PBEsol gives Ag9Cu (Pmmm, orthorhombic) a calculated band gap of 0.00 eV. MGGAC gives RbAgF6 (R-3m, rhombohedral) a calculated band gap of 2.28 eV. TM predicts that MgTiZn (P4/nmm, tetragonal) has a calculated band gap of 0.00 eV. HSE06 predicts that Hf3Ti3CN2 (P31m, trigonal) has a calculated band gap of 0.00 eV. PBEsol predicts that Mn2Pd4SiGe (Amm2, orthorhombic) (ferromagnetic) has a calculated band gap of 0.00 eV. LDA predicts that La4SiGe3 (Cm) has a calculated band gap of 0.00 eV. ωB97X predicts that NiZnC4N4 (P42/mcm, tetragonal) has a calculated band gap of 10.44 eV. WC predicts that V4Al3 (I4/mmm) has a calculated band gap of 0.00 eV. PBEsol gives GaIn2AlN4 (P4/mmm, tetragonal) (with the lattice vectors of ScIn2AlN4) a calculated band gap of 0.00 eV. M05-2X predicts that LaCN2F (Cmcm, orthorhombic) has a calculated band gap of 6.65 eV. HSE06 predicts that zinc tin antimonide (I-42d, tetragonal) (uniaxial strain ε = +0.8% along [110]) has a calculated band gap of 0.45 eV. In the lab, unstrained ZnSnSb2 (chalcopyrite, I-42d) shows a band gap of 0.4 eV (298 K). PBEsol predicts that Cs2RbRhO6 (Fm-3m, cubic) (+1% (001) biaxial strain) has a calculated band gap of 0.00 eV. PBEsol predicts that Ca2Hf7O16 (R-3, rhombohedral) has a calculated band gap of 4.26 eV. HSE06 predicts that PoSe2 (R-3m, rhombohedral) has a calculated band gap of 0.83 eV. DD-r2SCANH predicts that Cd4MgPbSe4Te2 (Pmm2, orthorhombic) (pressure: 3 GPa) has a calculated band gap of 2.01 eV. GW (G₀W₀@r2SCAN) gives Cu3AuS2 (R32, rhombohedral) (under uniaxial strain of +4.5% in the [0001] direction, other dimensions fixed) (remark: doubtful: the step to a band edge, which was taken from another method's bands, may not hold here) a calculated band gap of 1.64 eV. BLYP predicts that HfFeMg4 (F-43m, cubic) (remark: not the ground state) has a calculated band gap of 0.00 eV. r²SCAN predicts that Fe2Ru9Cu (P4/mmm) (-0.75% biaxial strain in the (001) plane) (remark: doubtful) has a calculated band gap of 0.00 eV. AM05 gives La3Sb2Te (P-3m1, trigonal) a calculated band gap of 0.00 eV. HSEsol predicts that NaCdAsO4 (I-4) (on the lattice of NaZnAsO4) has a calculated band gap of 4.21 eV. r²SCAN gives LiYTi2O6 (R3, rhombohedral) (uniaxial strain ε = +0.5% along [11-20]) a calculated band gap of 3.55 eV. TASK gives TiCu2Ga5 (I4/mmm, tetragonal) a calculated band gap of 0.00 eV. QSGW gives CdSnO3 (R-3) (at 10 GPa) a calculated band gap of 4.08 eV. When CdSnO3 (ilmenite, R-3) at ambient pressure is measured, the band gap is 3.07 eV. PBEsol predicts that Mg5Ni6Al (Immm, orthorhombic) has a calculated band gap of 0.00 eV. r²SCAN predicts that Ga2Al2NP3 (P3m1) has a calculated band gap of 0.58 eV. HSE06 predicts that Ta2P (Pnma, orthorhombic) has a calculated band gap of 0.00 eV. r²SCAN gives HfInSn (Cmcm) a calculated band gap of 0.00 eV. rev-vdW-DF2 gives InGa5Te3Se3 (Cm, monoclinic) (+1% biaxial strain in (001), no Poisson relaxation) a calculated band gap of 0.68 eV. HSE06 predicts that BaAl2TiO6 (R-3, rhombohedral) has a calculated band gap of 5.04 eV. EV93 gives Au5Cu3 (I4mm, tetragonal) (pressure: 4 GPa) a calculated band gap of 0.00 eV. HSE06 gives Pb3CdS2Se2 (R3m, rhombohedral) (-0.75% (11-20) biaxial strain) a calculated band gap of 1.00 eV. TPSSh predicts that calcium stannate (R-3, rhombohedral) (-4.5% (0001) biaxial strain) has a calculated band gap of 4.73 eV. In experiments on unstrained CaSnO3 (R-3), the band gap is 4.4 eV (powder, optical absorption).